Within a calculation of effective masses (r2SCAN on HSE06's structure, without spin-orbit coupling), BaSrBiTaO6 (Pc) is found to have a mean hole mass in r2SCAN of 0.75 mₑ, a density-of-states mass of the electrons of 1.25 mₑ, an electron mass in the lightest direction of 0.70 mₑ, an electron mass in the heaviest direction of 1.45 mₑ, an electrons' distance to the next band at their edge of 0.33 eV and a density-of-states mass of the holes of 1.18 mₑ.
Within DFT-HSE06, tetragonal Cl1 H1 Sr1 (P4/nmm, no. 129) is found to have a calculated least direct gap of 5.07 eV.
monoclinic Ge1 Na1 S4 Y1 (P2_1, no. 4) was studied in DFT-r2SCAN, where its formation energy equals -1.38 eV/atom.
Within DFT-r2SCAN, orthorhombic O7 P2 Th1 (P2_12_12_1, no. 19) is found to have a magnetic moment of 0.00 μB/atom.
Within r2SCAN+rVV10, monoclinic H1 In1 Se4 Si1 (P2_1, no. 4) is found to have a density of 4.48 g/cm³, an energy above competing phases of 104 meV/atom and a cohesive energy of 3.30 eV/atom.
rhombohedral In1 S4 Ta2 (R-3m, no. 166) was studied in r2SCAN+rVV10, where its density equals 7.11 g/cm³, its energy above competing phases equals 18 meV/atom, its cohesive energy equals 5.62 eV/atom and its states at Fermi level equals 0.47 per eV per atom.
monoclinic Ge1 I4 Sr1 (P2_1/m, no. 11) was studied in r2SCAN+rVV10, averaged at 300 K, where its mean hole mass equals 3.09 mₑ.
CsHgBO3 (P213) was studied in DFT-HSE06, where its calculated least direct gap equals 1.96 eV, its calculated band gap with spin-orbit coupling equals 1.78 eV, its density equals 5.63 g/cm³ and its energy above competing phases equals 60 meV/atom.
KHgSn (P63/mmc) was studied in r2SCAN+rVV10, where its magnetic moment equals 0.19 μB/atom.
Within TASK, LiCaGaF6 (P-31c) is found to have a calculated excess of the least direct gap over the band gap in TASK of 0.05 eV.
tetragonal Ba1 N1 Ni1 (P4_2/mmc, no. 131) was studied in DFT-r2SCAN, where its density equals 6.27 g/cm³ and its states at Fermi level equals 0.43 per eV per atom.
ZnSiSbAs (Cc) was studied in DFT-HSE06, where its calculated least direct gap equals 1.49 eV and its calculated band gap with spin-orbit coupling equals 1.34 eV.
Ru3Rh3Ge8 (I-4) was studied in DFT-r2SCAN, where its energy above competing phases equals 38 meV/atom and its states at Fermi level equals 0.41 per eV per atom.
Within DFT-r2SCAN, Mn2PdAu (I4/mmm) is found to have a density of 11.00 g/cm³, a cohesive energy of 3.92 eV/atom and a states at Fermi level of 0.297 per eV per atom.
CuAlSbI (R3m) was studied in DFT-HSE06, where its formation energy equals -0.28 eV/atom.
As measured, PdAu3 (alloy, Fm-3m) has a formation enthalpy of -32 kJ/mol (298 K, direct reaction calorimetry). Within DFT-r2SCAN, L12 PdAu3 is found to have a formation energy of -0.09 eV/atom.
Within DFT-PBEsol, YTcSi (P4/nmm) is found to have a density of 6.14 g/cm³ and a states at Fermi level of 0.73 per eV per atom.
hexagonal Ni8 Sc1 Sn4 Tm3 (P-6m2, no. 187) was studied in DFT-r2SCAN (remark: 4f moments left out), where its magnetic moment equals 0.00 μB/atom.
Within DFT-HSE06, rhombohedral As2 O8 Pb3 (R-3m, no. 166) is found to have a calculated least direct gap of 4.44 eV.
Within r2SCAN+rVV10, monoclinic Ba1 Bi2 Ca1 (P2_1/m, no. 11) is found to have a volume of 38.7 Å³/atom.
LuOI (R-3m) was studied in r2SCAN+rVV10, where its magnetic moment equals 0.00 μB/atom.
Within DFT-r2SCAN, rhombohedral Al4 N10 Zn3 Zr3 (R3m, no. 160) is found to have a density of 5.16 g/cm³, an energy above competing phases of 35 meV/atom and a cohesive energy of 5.48 eV/atom.
rhombohedral Ca1 O2 Tl2 (R-3m, no. 166) was studied in DFT-r2SCAN, where its calculated band gap equals 2.08 eV.
rhombohedral C6 Mo1 Nb6 (R-3, no. 148) was studied in DFT-r2SCAN, where its formation energy equals -0.57 eV/atom.
When ZnV2O6 (C2/m) is measured, the highest zone-centre phonon is 914 cm⁻¹ (powder, Raman). brannerite-type ZnV2O6 (C2/m) was studied in DFT-r2SCAN, where its highest zone-centre line's slope with pressure equals -12.38 cm⁻¹ per GPa, its highest zone-centre line's Grüneisen parameter equals -0.39, its highest Raman-active line's slope with pressure equals -12.38 cm⁻¹ per GPa, its bulk modulus under hydrostatic pressure equals 30 GPa and its highest vibration at Γ, without the longitudinal shift equals 950 cm⁻¹.
Within a learned potential, Reuss's bound at 300 K, on a structure that the potential relaxed and DFT didn't, orthorhombic B1 Fe2 Mo1 (Cmcm, no. 63) is found to have a Reuss bulk modulus at 300 K by a learned potential of 225.7 GPa.
Zr3Mo3Si2P (P-62m) was studied in DFT-PBE, where its lowest plasma frequency of any direction equals 2.09 eV, its highest plasma frequency of any direction equals 3.71 eV, its root-mean-square Fermi velocity equals 2.24 10⁵ m/s, its resistivity times mean free path equals 15.4 10⁻¹⁶ Ω m², its resistivity times mean free path, along the best axis equals 8.5 10⁻¹⁶ Ω m² and its resistivity times mean free path, along the worst axis equals 25.9 10⁻¹⁶ Ω m².
Within DFT-HSE06, trigonal Ag1 Mo2 O8 Sc1 (P-3m1, no. 164) is found to have a calculated band gap of 4.46 eV.
Within DFT-r2SCAN, rhombohedral Ba1 Tl6 (R-3, no. 148) is found to have a formation energy of -0.17 eV/atom.
orthorhombic Ir1 P1 Si1 (Pmn2_1, no. 31) was studied in DFT-r2SCAN, where its electronic permittivity equals 17.27, its lowest optical vibration at Γ equals 134 cm⁻¹ and its highest vibration at Γ, with the longitudinal shift equals 510 cm⁻¹.
Within DFT-r2SCAN, hexagonal B2 Nb1 (P6_3/mmc, no. 194) (remark: the magnetic order is undecided) is found to have a magnetic moment of 0.24 μB/atom.
Experimentally, Ba1 Ir2 P2 (I4/mmm) has a volume of 19.58 Å³/atom (diffraction). tetragonal Ba1 Ir2 P2 (I4/mmm, no. 139) (compare: structure) was studied in DFT (LDA), where its volume in LDA equals 19.03 Å³ per atom and its formation energy in LDA equals -0.920 eV per atom.